Calculated properties

- Cu4 Ni2 Y1, film, in (101) orientation,, ca. 8 Å thick, in the ordered crystal's own setting: DFT (PBEsol) theoretical band gap 0.00 eV
- Cr3Si-type V$_3$Pt: HSE03 theoretical band gap 0.00 eV [measured: band gap 0 eV (a metal, no gap)]
- (100) tetragonal In4 Sb1 Te3 surface (space group I4/mmm, tetragonal), 6.1 Å thick layer: DFT (PBEsol) theoretical band gap 0.00 eV
- rhombohedral Ge6 Sn1 Te8 (space group R-3, rhombohedral), isolated sheet, thickness 1 layer: DFT-LDA (remark: doubtful: the gap is so narrow that the bands may be crossed or inverted) theoretical band gap 0.09 eV
- (110) γ-CuI surface, 10.5 Å thick layer: BLYP theoretical band gap 1.68 eV [measured: bulk CuI (γ, zincblende, F-43m): band gap 3.12 eV (0 K, direct)]
- ZrNiAl-type LaPdSn: HISS theoretical band gap 0.00 eV
- orthorhombic Hf1 S2 (space group Cmc2$_1$, orthorhombic): rev-vdW-DF2 theoretical band gap 1.02 eV [measured: Hf1 S2 (CdI2-type layered hexagonal, P-3m1): band gap 2.01 eV (single crystal, 300 K, optical absorption)]
- (101) α-CuAlBr$_4$ surface, 10.0 Å thick layer: hybrid DFT (HSE06) theoretical band gap 4.21 eV [measured: bulk CuAlBr4 (P-42c): optical gap 4.39 eV (powder, diffuse reflectance onset)]
- tetragonal Ag1 Al3 Co1 Ni1 (space group I4/mmm, tetragonal): AM05 theoretical band gap 0.00 eV
- tetragonal Cl1 H4 In1 Na2 O4 (space group P4/nmm, tetragonal): evGW0@r²SCAN theoretical band gap 6.78 eV
- rhombohedral Cl1 Cs1 H1 Rb1 (space group R3m, rhombohedral): HSE12s theoretical band gap 4.17 eV
- monoclinic C3 O9 Pb2 Sr1 (space group C2, monoclinic): RS-DDH theoretical band gap 6.26 eV